DFT results

compound & symmetry & system & measured & method & mean atomic volume [Å^3/atom] \\
\hline
orthorhombic BaCuZn$_2$ & Cmcm & +1% (100) biaxial strain & - & PET-OMat-S (machine-learned potential) & 23.5 \\
cubic CdIn$_7$ & Fm$\bar{3}$m & - & - & r²SCAN & 25.8 \\
tetragonal MnPd$_3$Ni$_{12}$ & P4/mmm & - & - & PET-OMat-S (machine-learned potential) & 11.8 \\
monoclinic La$_8$Cu$_2$Ag & C2/m & - & - & r²SCAN & 30.7 \\
orthorhombic indium(II) sulfide & Pnnm & - & volume = 23.29 Å³/atom (diffraction) & r²SCAN & 24.6 \\
orthorhombic Sr$_4$AuCd$_3$ & Pmm2 & - & - & r²SCAN & 33.9 \\
monoclinic YScO$_4$ & Cm & - & - & HSE & 11.7 \\
monoclinic C$_{14}$H$_{10}$ & P2$_1$ & under an applied pressure of 6 GPa & C14H10 (P21) at ambient pressure: volume = 10.09 Å³/atom (diffraction) & r²SCAN+D3(BJ) & 7.5 \\
orthorhombic ordered Ta$_{0.5}$Nb$_{0.5}$W$_3$ & Cmmm & - & - & r²SCAN & 16.4 \\
orthorhombic Ga$_2$In$_2$B$_2$AsSb$_5$ & Pmm2 & under an applied pressure of 1.5 GPa & - & PET-OMAD-S (machine-learned potential) & 24.6 \\
tetragonal Ta$_8$Ni$_3$Pt & I4$_1$22 & - & - & PET-OMat-S (machine-learned potential) & 16.2 \\
rock-salt YSe & Fm-3m & +0.8% uniaxial strain along [001] & unstrained YSe (Fm-3m): volume = 23.76 Å³/atom (diffraction) & GGA-PBEsol & 23.1 \\
tetragonal molybdenum oxide tetrachloride & I4 & - & - & r²SCAN+rVV10 & 22.8 \\
tetragonal AgZn$_2$GaO$_4$ & I$\bar{4}$2m & under an applied pressure of 4 GPa & - & SevenNet-0 (machine-learned potential) & 12.8 \\
vysotskite (palladium monosulfide) & P4$_2$/m & - & volume = 17.08 Å³/atom (diffraction) & GGA-PBEsol & 16.9 \\
In6O3N2 & C2/m & - & - & HSE & 15.1 \\